{"formula": "CaRbCsH₄", "sg": "I4mm, tetragonal", "xc": "HSE06", "calculated smallest direct gap [eV]": 4.184}
{"formula": "polar orthorhombic hafnium dioxide", "sg": "Pca2₁, orthorhombic", "case": "uniaxially strained by -1.5% along [001]", "xc": "r²SCAN", "energy relative to the unstrained cell [meV/atom]": 2.945, "uniaxial stress, positive in tension [GPa]": -5.435}
{"formula": "ordered In₀.₆Ga₀.₄P₀.₄Sb₀.₆", "sg": "R3m, rhombohedral", "case": "constrained to the In₃Al₂P₂Sb₃ lattice", "xc": "PBEsol", "lowest optical phonon at the zone centre (negative if imaginary) [cm⁻¹]": 25.71}
{"formula": "ordered AlP₀.₆₂₅Sb₀.₃₇₅", "sg": "Pm, monoclinic", "case": "+2.25% biaxial strain parallel to (010)", "xc": "r²SCAN", "volume [Å³/atom]": 24.3}
{"formula": "ordered BeGeP₁.₅Sb₀.₅", "sg": "C2, monoclinic", "xc": "r²SCAN", "mean electron mass [m_e]": 0.34}
{"formula": "KTaO3", "sg": "Pm-3m", "case": "+5.4% shear strain between [001] and [110]", "xc": "PBEsol", "calculated band gap [eV]": 2.01, "experiment": "unstrained KTaO3 (perovskite, Pm-3m): band gap = 3.5 eV (approximate)"}
{"formula": "NaTlFe2S4", "sg": "C2", "xc": "mTASK", "net moment [μB/atom]": 0.00}
{"formula": "tantalum(V) oxide (Ta₂O₅)", "sg": "Pmmn, orthorhombic", "case": "-3% biaxial strain parallel to (001)", "xc": "PBEsol", "remark": "without LO-TO splitting", "top optical phonon [cm-1]": 1074}
{"formula": "CsTiO6Br", "sg": "P312", "xc": "GW (G₀W₀@PBE)", "calculated smallest direct gap [eV]": 3.108}
{"formula": "TaIrCu", "sg": "Imm2", "xc": "r²SCAN", "calculated band gap [eV]": 0.00}
{"formula": "Ru₃NbTaZr", "sg": "P4mm, tetragonal", "xc": "PBEsol", "density of states within about 0.2 eV of the Fermi level [states/eV per atom]": 0.904, "shear modulus (Hill average) [GPa]": 71.33, "Young's modulus (Hill average) [GPa]": 193.5, "elastic constant C11 [GPa]": 362.9, "elastic constant C12 [GPa]": 154.4, "elastic constant C13 [GPa]": 177.8}
{"formula": "SnCuNb₂", "sg": "P4/mmm, tetragonal", "xc": "SevenNet-l3i5 (machine-learned potential)", "bulk modulus [GPa]": 143}
{"formula": "BiAgKCl₆", "sg": "C2, monoclinic", "xc": "r²SCAN+SOC", "volume [Å³/atom]": 31.4}
{"formula": "GaCd₂LiTe₄", "sg": "I4̄2m, tetragonal", "xc": "SevenNet-0 (machine-learned potential)", "lowest optical phonon at the zone centre (negative if imaginary) [cm⁻¹]": 37.44}
{"formula": "LuSeO₃F", "sg": "P2₁/m, monoclinic", "xc": "HSE06", "density [g/cm³]": 5.499, "mean distance to the nearest neighbour [Å]": 1.842, "lattice constant a [Å]": 4.329, "lattice constant b [Å]": 6.915, "lattice constant c [Å]": 6.500, "β of the conventional cell [°]": 94.99}
{"formula": "PbSi₃CGe₃", "sg": "Amm2, orthorhombic", "xc": "r²SCAN", "calculated band gap [eV]": 0.00}
{"formula": "CuLaO₂", "sg": "P6₃/mmc, hexagonal", "case": "(0001) biaxial strain, ε_∥ = +1%, ε_⊥ = 0", "xc": "PBE0", "calculated band gap [eV]": 4.63}
{"formula": "Ta₄CO₃", "sg": "Pm3̄m, cubic", "xc": "HSE06", "calculated band gap [eV]": 0.00}
{"formula": "ordered Mg₀.₂₅Zn₀.₇₅Se", "sg": "P3m1, trigonal", "xc": "evGW0@r²SCAN", "calculated smallest direct gap [eV]": 3.034}
{"formula": "cubic perovskite barium ruthenium trioxide", "xc": "PBEsol", "remark": "doubtful; without LO-TO splitting", "top optical phonon [cm-1]": 528, "experiment": "BaRuO3 (9-layer polytype, R-3m): highest zone-centre phonon = 625 cm⁻¹ (single crystal, 300 K, Raman scattering)"}
{"formula": "MoNb₃S₈", "sg": "R3m, rhombohedral", "xc": "HSE06+D3(BJ)", "energy of formation [eV/atom]": -1.21}
{"formula": "ordered Cd₀.₂₅Zn₀.₇₅S", "sg": "R3m, rhombohedral", "case": "under 6 GPa", "xc": "OFR2", "volume [Å³/atom]": 19.2}
{"formula": "AlGa₂P₂N", "sg": "I4̄m2, tetragonal", "xc": "PBEsol", "transverse speed of sound in a polycrystal [km/s]": 3.766, "elastic Debye temperature [K]": 486.0}
{"formula": "BaLiSF", "sg": "P4/nmm, tetragonal", "xc": "r²SCAN+D4", "static permittivity": 10.4}